DFT results

We ran r²SCAN+rVV10 on CsTaWO6 (Imma) and found that its net moment is 0.00 μB per atom.
When PrMg₆Si₂(112) (P4/mmm) is calculated with r2SCAN (remark: on (112), N next to Mg, H to Si), the energy of NH3's fragments side by side in r2SCAN is -1.11 eV.
We ran a hybrid's calculation of manganese's light (HSE06 ΔSCF on r²SCAN+U's structure, scaled to measurement) on CdBeSe2 (Pna21) and found that its energy of Mn²⁺'s emission is 2.158 eV.
When Hf₂AgN (Cmcm) is calculated with r2SCAN, the shear modulus is 75 GPa and the Young's modulus is 195 GPa.